First-principles data

NiGeSe₂ (space group P4/nmm, No. 129) was studied in HSE06 hybrid DFT (remark: doubtful: it includes the strain energy of another functional's geometry), where its formation energy equals -0.06 eV per atom.
vanadium aluminum boride (V₄AlB₅) (space group Amm2, No. 38) (pressure: 4.5 GPa) was studied in LDA (VWN), where its calculated band gap equals 0.00 eV.
AgBi (space group P63/mmc) was studied in PET-MAD-S 1.6 (machine-learned potential), where its volume equals 25.6 Å³ per atom.
Co4CN (space group Fdd2) was studied in PET-OMat-S (machine-learned potential), where its formation energy equals 0.04 eV per atom.
YRu₂GeP (space group I4mm, No. 107) was studied in HSE06 hybrid DFT, where its calculated band gap equals 0.00 eV.
cesium ytterbium fluoride (CsYbF₃) (space group Pm3̄m, No. 221) was studied in r2SCAN meta-GGA, where its volume equals 17.3 Å³ per atom.
Within HSE06 hybrid DFT, Co₄P₄Se₃S (space group R3, No. 146) is found to have a calculated smallest direct gap of 2.162 eV.
Cd₂Hg₂SeTe₃ (space group Amm2, No. 38) was studied in MACE-MPA-0 (machine-learned potential), where its volume equals 35.3 Å³ per atom.
Within r2SCAN meta-GGA, NbAg₃ intermetallic (space group P4/nmm, No. 129) (under uniaxial strain of -1% in the [001] direction) is found to have a mean transverse strain of 0.316 %.
Within PET-OMat-S (machine-learned potential), α′-CoFe (under uniaxial strain of +0.8% in the [001] direction) is found to have an energy relative to the unstrained cell of 0.201 meV/atom and a uniaxial stress, positive in tension of 0.791 GPa.
Cu2HgSnSTe3 (space group Cm) was studied in BEEF-vdW, where its density of states within about 0.2 eV of the Fermi level equals 0.078 states/eV per atom.
Within DFT-LDA, Mg₅PbSSe₅ (space group R3, No. 146) is found to have a volume of 26.6 Å³ per atom.
Ti₃NbCu₂ intermetallic (space group P4/mmm, No. 123) (+1.2% (100) biaxial strain) was studied in vdW-DF-C09, where its density of states within about 0.2 eV of the Fermi level equals 1.448 states/eV per atom.
Sn₄H₈N₂S₂ (space group C2/c, No. 15) was studied in evGW0@PBEsol, where its calculated band gap equals 2.67 eV.
Within LAK, MnCo₇ intermetallic (space group Fm3̄m, No. 225) (-1% (001) biaxial strain) is found to have a calculated band gap of 0.00 eV.
barium gallium selenide (BaGa₂Se₄) (space group Cccm, No. 66) (+0.75% (010) biaxial strain) was studied in DFT (PBEsol), where its hole mass (harmonic mean over directions) equals 0.581 m_e, its energy relative to the unstrained cell equals 0.589 meV/atom and its mean in-plane stress, positive in tension equals 0.458 GPa.
Fe₄CoPt₃ intermetallic (space group P4/mmm, No. 123) was studied in r2SCAN meta-GGA, where its volume equals 13.3 Å³ per atom.
Within DFT (PBEsol), α-BiFeO₃ (+5.4% [11̄00]/[112̄0] shear strain) (remark: doubtful) is found to have a mean electron effective mass of 3.89 electron masses.
Within PET-MAD-S 1.6 (machine-learned potential), HfPd₉Ga₂ intermetallic (space group P4/mmm, No. 123) is found to have an elastic constant C44 of 80.27 GPa, a Poisson's ratio (Hill average) of 0.326, a longitudinal speed of sound in a polycrystal of 4.470 km/s, a transverse speed of sound in a polycrystal of 2.274 km/s and an elastic Debye temperature of 307.1 K.
Within r2SCAN meta-GGA, GaBNAs (space group Pmm2, No. 25) is found to have a formation energy of -0.09 eV per atom.
Zr2Pd2InBi (space group I-42d) was studied in mBEEF, where its calculated band gap equals 0.55 eV.
La3BiSe2 (space group P-3m1) (+1.5% biaxial strain in the (0001) plane, other dimensions held) was studied in PET-OMAD-S (machine-learned potential), where its energy relative to the unstrained cell equals 5.371 meV/atom and its mean in-plane stress, positive in tension equals 1.803 GPa.
Within PBEsol+D3, NaSeO₂F (space group P2₁/m, No. 11) is found to have a calculated smallest direct gap of 4.205 eV.
Within r2SCAN meta-GGA, Pd₂AlSn intermetallic (space group P2₁/c, No. 14) is found to have a formation energy of -0.64 eV per atom.
Mn₂FeIr₂CoAl₂ (space group P4̄m2, No. 115) was studied in TM (remark: doubtful: it includes the strain energy of another functional's geometry), where its formation energy equals -0.45 eV per atom.
Within DFT (PBEsol), NbNi₂Al intermetallic (space group P4/mmm, No. 123) is found to have a volume of 12.7 Å³ per atom.
Pb₄SSe₂Te (space group Imma, No. 74) (ordering with Imma symmetry, 62% of pairs unlike) was studied in HSE06 hybrid DFT, where its formation energy equals -0.52 eV per atom.
NaBiTi2O6 (space group C2/m) was studied in DFT (PBEsol), where its calculated smallest direct gap equals 2.851 eV. In experiments on NaBiTi2O6 (alloy, R3c), the band gap is 3.26 eV (diffuse reflectance).
NbMoIr₆ intermetallic (space group P6̄m2, No. 187) (under uniaxial strain of +0.8% in the [11̄00] direction) was studied in DFT-LDA (remark: doubtful: the average over energy may be far from the value at the Fermi level itself, and can even change the other way), where its density of states within about 0.2 eV of the Fermi level equals 0.497 states/eV per atom.
Within HSE06 hybrid DFT, lithium niobium oxide (Li₃NbO₄) (space group P2/c, No. 13) is found to have a lattice constant a of 5.107 Å, a lattice constant b of 6.010 Å, a lattice constant c of 5.095 Å, a density of 3.984 g/cm³, a mean distance to the nearest neighbour of 1.980 Å and a β of the conventional cell of 108.7 °.
Within HSE06 hybrid DFT, MgCdZn2S4 (space group R3m) (+1.5% biaxial strain in the (0001) plane, other dimensions held) is found to have a calculated smallest direct gap of 2.737 eV.
Within MACE-MPA-0 (machine-learned potential), Cs2YbBrCl3 (space group Cmme) is found to have a shear modulus (Hill average) of 8.00 GPa, a Young's modulus (Hill average) of 20.49 GPa, a highest zone-centre vibration of the computed cell of 236.9 cm⁻¹, an energy relative to the Immm order of -2.475 meV/atom, a Poisson's ratio (Hill average) of 0.280 and a longitudinal speed of sound in a polycrystal of 2.622 km/s.